| crystal | space group | system | functional | computed E_g (direct) [eV] | expt. |
|---|---|---|---|---|---|
| cubic ordered Mg0.25Zn0.75O | P-43m | uniaxial [001] strain of -3% | DFT-PBE | 1.214 | Mg0.25Zn0.75O (alloy, P63mc): band gap = 3.83 eV (film, optical absorption) |
| edgarbaileyite (Hg6Si2O7) | - | uniaxially strained by +1.6% along [100], zero transverse strain | HSE06@PBE | 2.305 | - |
| rhombohedral GaAlO3 | R3 | +3% biaxial strain parallel to (0001), zero out-of-plane strain | HSE06@PBE | 5.076 | GaAlO3 (alloy, R-3c): band gap = 6.45 eV (film, XPS energy-loss onset) |
| monoclinic Na2CaSnO4 | C2/m | -1.6% (010) biaxial strain | HSE06@PBE | 3.918 | - |